r2SCAN+U gives silver uranium fluoride (AgUF6) (space group P42/mcm) a V/N of 16.0 Å³ per atom.

DFT-r2SCAN gives Bi2CuO4 (space group P4/ncc) a V/N of 15.1 Å³ per atom. When it is measured, the volume is 14.90 Å³/atom (diffraction).

r2SCANh predicts that CaCdO2 (space group P4/mmm) has a magnetic moment of 0.00 μB/atom.

Meep, on r2SCAN gives γ-Ti3O5 a WGP extinction ratio at 248 nm of 23.7 dB and a wire grid polarizer transmission (248 nm) of 49 %.

r2SCAN+U gives radium manganese titanium oxide (Ra4MnTiO8) (space group Cmmm) a theoretical bandgap of 1.54 eV.

r2SCAN+rVV10 predicts that Hf2Zn intermetallic (space group I4/mmm) has a ΔE_f of -0.20 eV per atom.

DFT-r2SCAN predicts that ScAlCO (space group R-3m) (temperature: 300) has a largest principal value of the r2SCAN BTE lattice thermal conductivity tensor at 300 K of 18.18 W m⁻¹ K⁻¹, an isotopically pure average lattice thermal conductivity at 300 K (r2SCAN, BTE) of 17.53 W m⁻¹ K⁻¹, a proportion of heat-carrying phonon scattering due to four-phonon interactions in an r2SCAN BTE calculation at 300 K of 4.2 %, a κ-weighted median phonon MFP (r2SCAN, BTE, 300 K) of 61.6 nm, a r2SCAN phonon thermal conductivity in the a direction at 300 K from Boltzmann transport theory of 18.18 W m⁻¹ K⁻¹ and a BTE-calculated b-direction phonon thermal conductivity κ_ph at 300 K in r2SCAN of 18.18 W m⁻¹ K⁻¹.

DFT-r2SCAN gives pyrite-type MgTe2 a calculated density of 5.23 g/cm³, a ΔE vs. competing phases of -6 meV per atom and a cohesive energy E_c of 2.79 eV per atom.

Boltzmann equation in r2SCAN+rVV10 predicts that Mg2In2Te5 (space group P-3m1) has a ratio of coherence conductivity κ_c to total lattice thermal conductivity κ_L at 300 K (BTE with the r2SCAN functional) of 6.54 %, a ratio of κ_L in the most conductive direction to that in the least conductive at 300 K (Boltzmann transport, r²SCAN) of 3.53, a r2SCAN BTE phonon thermal conductivity κ_ph in the direction of poorest heat conduction at 300 K of 0.62 W m⁻¹ K⁻¹, a r2SCAN BTE mode-averaged phonon linewidth normalized by frequency at 300 K of 5.20 % and a ⟨κ_latt⟩ at 300 K (r2SCAN, plus dispersion for layers and chains) of 1.67 W m⁻¹ K⁻¹.

G0W0 with spin-orbit coupling gives Sr2Sn intermetallic (space group Pnma) a theoretical bandgap of 0.73 eV.

HSE06+D3 gives rock-salt PbTe a magnetic moment of 0.00 μB/atom.

DFT-r2SCAN gives Mg2GaSbO6 (space group R3) a maximum thickness-extensional electromechanical coupling k_t² of 0.2 %, a largest d_33 over all crystal orientations of 1.3 pC/N, an e_33,max of 0.25 C/m2, a maximum effective transverse piezoelectric coefficient e31,f of 0.20 C/m2, a piezoelectric voltage coefficient g_33 along the direction of its maximum of 14.9 mV m/N and a largest ratio of the squared effective piezoelectric coefficient e31,f to the absolute permittivity of 0.4 GPa.

Boltzmann equation in the hybrid HSE06, with Pb's mass set to 118.7 gives PbZn2SiN4 (space group Pmn21) (temperature: 300, mass of: Pb, mass: 118.7) a HSE06 Boltzmann-transport mean phonon thermal conductivity at 300 K with mass substitution on one element of 31.49 W m⁻¹ K⁻¹, a lattice thermal conductivity along the most conductive direction at 300 K from the Boltzmann transport equation (HSE06, atomic mass of one element changed) of 34.00 W m⁻¹ K⁻¹, a phonon thermal conductivity κ_ph in the lowest-κ direction at 300 K, from the Boltzmann equation with the HSE06 hybrid functional and a modified mass for one element of 26.64 W m⁻¹ K⁻¹, a HSE06 BTE anisotropy factor of κ_lat (max/min over directions) at T = 300 K with the mass of one atomic species changed of 1.28, an average κ_L without isotope scattering at 300 K (HSE06 BTE, one element's mass modified) of 32.50 W m⁻¹ K⁻¹ and a HSE06-BTE average phonon linewidth normalized by frequency at 300 K with mass substitution on one element of 0.76 %.

DFT-r2SCAN gives lanthanum nickel copper antimonide (La2Ni4CuSb3) (space group P-4m2) a ΔE_f of -0.66 eV per atom.

DFT-r2SCAN predicts that KCuZrTe3 (space group Pnma) (temperature: 300) has a lattice thermal conductivity κ_L in the c direction at 300 K from the phonon BTE with the r2SCAN functional of 0.38 W m⁻¹ K⁻¹.

r2SCAN+rVV10 gives the (10-11) surface of In2S (space group R-3m) a surface formation energy of 0.35 J m-2.